Computed values

When a (100)-oriented surface of ordered Mg0.6Zn0.4O (C2/m, no. 12) (13.1 Å thick) is calculated with GGA-PBE, the calculated smallest direct gap is 0.359 eV.
We ran vdW-DF-cx on a thin film exposing the (11-20) face of LaLuO3 (lanthanum lutetium oxide) (approximately 8 Å thick, indexed in the ordered unit cell, with Y on the outermost La sites) and found that its calculated smallest direct gap is 2.676 eV.
Experiment gives Ga0.75Al0.25N (alloy, P63mc) a band gap of 3.95 eV (film, 106 nm, 300 K, spectroscopic ellipsometry). When a (010)-oriented surface of ordered Ga0.75Al0.25N (C2/m, no. 12) (7.5 Å thick) is calculated with HSE (remark: doubtful: the step to a band edge, which was taken from another method's bands, may not hold here), the calculated smallest direct gap is 0.599 eV.
When the (100) surface of HfZrO4 (I-4m2) (8.0 Å film) is calculated with HSE06@PBE, the calculated smallest direct gap is 6.221 eV.
When a (001)-oriented surface of Ge (germanium) (P4_32_12, no. 96) (film thickness: 9.0 Å, termination: H) is calculated with HSE, the calculated smallest direct gap is 1.939 eV.
We ran revPBE+D3(BJ) on the (11-20) surface of Li2Ag2Cl3Br (R3m) (7.6 Å film) and found that its calculated smallest direct gap is 3.009 eV.
We ran HSE on a (110)-oriented surface of TiS2 (titanium(IV) sulfide) (I-42d, no. 122) (9.6 Å thick) (remark: doubtful: the cells may differ in a second way, such as a distortion that only some of them made, so their differences needn't come from the stated change) and found that its calculated smallest direct gap is 2.119 eV.
In the lab, In0.5Al0.5N (alloy, wurtzite, P63mc) shows an optical gap of 2.56 eV (film, sputtered on sapphire, degenerate n-type 10^20-10^21 cm-3, Burstein-Moss shifted). We ran HSE on a (110)-oriented surface of ordered In0.5Al0.5N (I-42d, no. 122) (8.3 Å thick) and found that its calculated smallest direct gap is 2.147 eV.
We ran HSE06@PBE on a two-dimensional crystal of HfS6Sn2 (R-3, no. 148) (2-layer stack) and found that its calculated smallest direct gap is 1.974 eV.
When a two-dimensional crystal of BiSSbTe2 (R3m, no. 160) (layer number N = 1) is calculated with PBE+D3, the calculated smallest direct gap is 1.169 eV.
We ran HSE on a (010)-oriented surface of YScO3 (yttrium scandate) (P2_1/m, no. 11) (3.7 Å thick) and found that its calculated smallest direct gap is 4.858 eV.
Experimentally, Sc2O3 (bixbyite, Ia-3) has a band gap of 6.3 eV. We ran HSE on A-type scandia and found that its calculated smallest direct gap is 5.704 eV.
In the lab, bulk NaCl (Fm-3m) shows a band gap of 9.0 eV. When the (110) surface of rock-salt NaCl (Fm-3m) (21.8 Å film) is calculated with GLLB-SC, the calculated smallest direct gap is 9.186 eV.
We ran PBE+D3 on a two-dimensional crystal of ordered InSe0.5S0.5 (P-3m1, no. 164) (2-layer stack) and found that its calculated smallest direct gap is 1.121 eV.
Experimentally, SiO2 (P42/mnm) has an optical gap of 8.75 eV (single crystal, 290 K, optical absorption threshold). When SiO2 (silicon dioxide) (Pna2_1, no. 33) is calculated with revPBE, the calculated smallest direct gap is 5.992 eV.
When a (100)-oriented surface of CsF4H2K (I422, no. 97) (8.9 Å thick) is calculated with HSE06@PBE (remark: doubtful: the cells may differ in a second way, such as a distortion that only some of them made, so their differences needn't come from the stated change), the calculated smallest direct gap is 8.503 eV.
We ran HSE on a (110)-oriented surface of ZrNF (zirconium nitride fluoride) (F-43m, no. 216) (9.1 Å thick) and found that its calculated smallest direct gap is 4.231 eV.
Experiment gives bulk C (diamond) a smallest direct gap of 7.3 eV (E0' transition). We ran HSEsol on a (0001)-oriented surface of 4H diamond (carbon) (P6_3/mmc, no. 194) (film thickness: 16.5 Å, termination: H) and found that its calculated smallest direct gap is 3.116 eV.
We ran PBE0@PBE on a sheet of Sn3PtSe8 (C2/m) (1 layer) and found that its calculated smallest direct gap is 2.309 eV.
As measured, CsH (Fm-3m) has a band gap of 4.4 eV (at zero pressure). When a (110)-oriented surface of CsCl-type cesium hydride (Pm-3m, no. 221) (8.2 Å thick) is calculated with HSEsol, the calculated smallest direct gap is 3.338 eV.
When a (11-20)-oriented surface of α-lithium aluminum oxide (4.2 Å thick) is calculated with HSE06@PBE, the calculated smallest direct gap is 4.153 eV.
When a (100) film of ZrO2 (about 9 Å thick, with Hf for the outermost Zr) is calculated with GLLB-SC, the calculated smallest direct gap is 6.064 eV.
When a (11-20)-oriented surface of AsIMg2 (R3m, no. 160) (11.0 Å thick) is calculated with GGA-PBEsol, the calculated smallest direct gap is 1.243 eV.
When InGaAlAs3 (P3m1) is calculated with LDA (remark: doubtful: the gap is so narrow that the bands may be crossed or inverted), the calculated smallest direct gap is 0.067 eV.
When GaTe0.5Se0.5 (alloy, monoclinic, C2/m) is measured, the band gap is 1.8 eV (nanostructure, photoluminescence). When ordered GaTe0.5Se0.5 (P-3m1, no. 164) is calculated with HSE06@PBE, the calculated smallest direct gap is 1.020 eV.
We ran rSCAN on a (010)-oriented surface of N2OSiTi (Cc, no. 9) (11.6 Å thick) and found that its calculated smallest direct gap is 2.141 eV.
When a (11-20)-oriented surface of wurtzite Si0.5Ge0.5 (P6_3mc, no. 186) (film thickness: 7.8 Å, termination: H) is calculated with GLLB-SC, the calculated smallest direct gap is 3.081 eV.
When a (11-20)-oriented surface of AlGaIn2N4 (P3m1, no. 156) (6.7 Å thick) is calculated with HSE06@PBE, the calculated smallest direct gap is 1.893 eV.
We ran HSE06@PBE on Al5As3InP3 (Cm, no. 8) and found that its calculated smallest direct gap is 2.352 eV.
We ran PW91 on a (11-20)-oriented surface of rhombohedral germanium monotelluride (8.4 Å thick) and found that its calculated smallest direct gap is 0.831 eV.
When a thin film exposing the (001) face of KI (potassium iodide) (approximately 10 Å thick, with Rb on the outermost K sites) is calculated with GGA-PBEsol, the calculated smallest direct gap is 3.985 eV.
Measurements on bulk Bi2Te3 (R-3m) find a smallest direct gap of 0.18 eV. When a two-dimensional crystal of Bi2Te3 (bismuth(III) telluride) (R-3m, no. 166) (2-layer stack) is calculated with vdW-DF-C09, the calculated smallest direct gap is 0.632 eV.